Calculated properties

Chevrel-phase Mo3Te4, under uniaxial strain of +2% in the [0001] direction; PET-MAD-S 1.6 (machine-learned potential); average volume per atom: 26 Å³/atom [experiment: unstrained Mo3Te4 (R-3): volume 24.94 Å³/atom (293 K, diffraction)]
rhombohedral LiLa2FeO6 (R-3, No. 148), under uniaxial strain of -0.75% in the [0001] direction; HISS (remark: not the ground state); calculated bandgap energy: 3.0 eV